Calculated properties

1. rhombohedral ordered PbS₀.₂₅Se₀.₅Te₀.₂₅ (R3m): PET-MAD-S 1.6 (machine-learned potential) stiffness matrix element C44 37.15 GPa, Poisson's ratio νH in the Hill approximation 0.289, vL (polycrystal) 3.137 km s⁻¹, transverse acoustic velocity vT in polycrystalline form 1.708 km s⁻¹, elastic-constant Debye temperature TD 182.1 K
2. tetragonal ordered Sn₀.₂₅Ge₀.₅Si₀.₂₅S₂ (P4̄): PBEsol+D3(BJ) (remark: doubtful) hole effective mass (harmonic mean over directions) 1.385 m_e
3. tetragonal Mg₂YFe₂ (I4/mmm): DFT (PBEsol) mean atomic volume 19 A^3/atom
4. tetragonal Zr₂Al (I4/mcm), uniaxially strained by +4.5% along [100], zero transverse strain: HSE06 hybrid DFT wavenumber of the lowest-lying optical phonon at the Brillouin zone centre (negative if imaginary) 82.79 cm⁻¹
5. ZrTi2Pt3Si3 (P3m1), +2% biaxial strain in the (0001) plane, other dimensions held: PBEsol0 calculated band gap 2.3 eV
6. RbSnSb (R3m): DFT (PBEsol) E_form -0.3 eV/atom
7. InRu2Al3 (P4/mmm): HSE06 hybrid DFT (remark: without LO-TO splitting) top zone-centre optical mode 459 cm⁻¹
8. La2HfZrO7 (Cm), at 5 GPa: DFT (PBEsol) (remark: without LO-TO splitting) top zone-centre optical mode 659 cm⁻¹
9. hexagonal ZrNbAlC (P6̄m2): LDA+SOC (remark: doubtful: it includes the strain energy of another functional's geometry) E − E(P63mc) 4.31 meV atom⁻¹
10. tetragonal Cs₅AuSOSe (P4mm): DFT (PBEsol) mean electronic dielectric constant ε∞ 3.634, mean long-wavelength refractive index 1.906, birefringence Δn (ne − no) 0.125
11. cubic Co₃PdC (Pm3̄m): DFT (PBEsol) calculated band gap 0.0 eV
12. TiRh3 (Pm-3m): vdW-DF3-opt2 mean atomic volume 14 A^3/atom [observed: volume = 13.96 Å³/atom (diffraction)]